{"formula": "Ba3OSe2", "sg": "C2/c", "xc": "r2SCAN+rVV10", "average volume per atom [Å3/atom]": 32.4}
{"formula": "AgPuTe3Tl", "sg": "Cmcm", "xc": "r2SCAN+rVV10", "average volume per atom [Å3/atom]": 31.3}
{"formula": "O2Rb2Sn", "sg": "P-1", "xc": "r²SCAN", "average volume per atom [Å3/atom]": 24.6, "measured": "O2Rb2Sn (P212121): volume 24.10 Å³/atom (diffraction)"}
{"formula": "La6PdAg5", "sg": "Cmmm", "xc": "r²SCAN", "average volume per atom [Å3/atom]": 27.2}
{"formula": "Ca3P3Rh2", "sg": "Cmcm", "xc": "r²SCAN", "average volume per atom [Å3/atom]": 19.2}
{"formula": "Cl14KZr", "sg": "P1", "xc": "r2SCAN+rVV10", "average volume per atom [Å3/atom]": 29.5}
{"formula": "Na3La5Cl18", "sg": "P-6", "xc": "r2SCAN+rVV10", "average volume per atom [Å3/atom]": 24.6}
{"formula": "LiPaS4V", "sg": "Imma", "xc": "r²SCAN", "average volume per atom [Å3/atom]": 21.3}
{"formula": "La4As2Cl3", "sg": "P-3m1", "xc": "r2SCAN+rVV10", "average volume per atom [Å3/atom]": 28.6}
{"formula": "BaGa2Pd2", "sg": "P2_1/c", "xc": "r²SCAN", "average volume per atom [Å3/atom]": 22.9}
{"formula": "Mo7V", "sg": "R-3m", "xc": "r²SCAN", "average volume per atom [Å3/atom]": 15.3}
{"formula": "F5MgMo", "sg": "P2_1/c", "xc": "r2SCAN+U", "average volume per atom [Å3/atom]": 13.3}
{"formula": "CGe3Sc5", "sg": "P6_3/mcm", "xc": "r²SCAN", "average volume per atom [Å3/atom]": 18.1}
{"formula": "AuCdSr", "sg": "Pnma", "xc": "r²SCAN", "average volume per atom [Å3/atom]": 26.1}
{"formula": "Pt3Sr5", "sg": "P4/ncc", "xc": "r²SCAN", "average volume per atom [Å3/atom]": 30.4}
{"formula": "CoRh2Zr6", "sg": "Amm2", "xc": "r²SCAN", "average volume per atom [Å3/atom]": 19.4}
{"formula": "AuK2O2Rb", "sg": "Pnnm", "xc": "r²SCAN", "average volume per atom [Å3/atom]": 23.2}
{"formula": "O12Os3Rb2Ta", "sg": "R-3m", "xc": "r²SCAN", "average volume per atom [Å3/atom]": 14.8}
{"formula": "Mn3MoNi12", "sg": "P4/mmm", "xc": "r²SCAN", "average volume per atom [Å3/atom]": 11.3}
{"formula": "Nd5Pm3N8", "sg": "R-3m", "xc": "r²SCAN", "average volume per atom [Å3/atom]": 16.9}
{"formula": "Ba2Bi4In3", "sg": "Cmce", "xc": "r2SCAN+rVV10", "average volume per atom [Å3/atom]": 33.3}
{"formula": "Hf5Zn4Zr", "sg": "P4/mmm", "xc": "r²SCAN", "average volume per atom [Å3/atom]": 18.8}
{"formula": "Br4CoTl2", "sg": "P2_1/m", "xc": "r2SCAN+U+rVV10", "average volume per atom [Å3/atom]": 31.8}
{"formula": "NpPdS3Tl", "sg": "P2_1/m", "xc": "r2SCAN+rVV10", "average volume per atom [Å3/atom]": 24.9}